Calculated properties

WC run on Cr3TaCN3 (P3m1, No. 156), +1.6% [0001] uniaxial strain finished: density of electronic states g(E) within roughly 0.2 eV on either side of the Fermi level = 0.417 states/eV per atom
r²SCAN run on In3AlP3As (P3m1), -0.75% uniaxial strain along [0001] finished: V/N = 24.9 Å^3/atom
GGA-PBE run on In2Al5As5Sb2 (R3m, No. 160), under biaxial strain of -1% in the (0001) plane finished: lattice strain Δd/d0 of the (0001) planes = 0.520 %
GGA-PBE run on NiAl intermetallic (Pmmn, No. 59) finished: V/N = 12.6 Å^3/atom [experimental value: NiAl (Pm-3m): volume 11.96 Å³/atom (diffraction)]